Q: What does DFT-PBEsol give for trirutile nickel tantalate?
A: The largest spin moment on one atom is 1.538 μB and the median energy of the optical transitions is 5.474 eV.
As measured, it has an ordered moment of 1.6 μB (for Ni, 1.5 K, neutron powder diffraction).

Q: What does DFT-HSE06 give for vanadium tin platinum sulfide (VSn2PtS8) (space group P2/m) (ε_[100] = -2.4%, uniaxial) (remark: doubtful: the cells may be in different spin or electronic states, so their differences needn't come from the stated change)?
A: The largest spin moment on one atom is 1.113 μB.

Task: estimate the DFT (LDA) result for WNi7 intermetallic (space group Fm-3m) (+2.4% axial strain along [111] at fixed cross-section) (remark: doubtful).
Answer: largest spin moment on one atom 0.000 μB

Q: What does HSEsol give for nickel rhodium fluoride (NiRhF6) (space group P312)?
A: The largest spin moment on one atom is 1.788 μB.

Q: What does DFT-PBEsol give for barium strontium cobalt oxide (BaSrCo4O8) (space group P-3) (+3% axial strain along [0001] at fixed cross-section)?
A: The largest spin moment on one atom is 2.067 μB, the energy relative to the unstrained cell is 5.233 meV/atom and the uniaxial stress, positive in tension is 4.095 GPa.

Q: What does DFT-PBEsol give for calcium manganese oxide (CaMn2O5) (space group Pmmn) (ε_[001] = +2%, uniaxial)?
A: The largest spin moment on one atom is 2.131 μB, the energy relative to the unstrained cell is 0.358 meV/atom and the uniaxial stress, positive in tension is 0.561 GPa.

Q: What does optB88-vdW give for calcium osmium bismuth oxide (Ca2OsBiO6) (space group R-3) ((0001) biaxial strain, ε = -2%)?
A: The largest spin moment on one atom is 1.795 μB.

Task: estimate the DFT-HSE06 result for K2VCl5Br (space group I4mm) (in the unit cell of Tl2VCl5Br).
Answer: largest spin moment on one atom 1.184 μB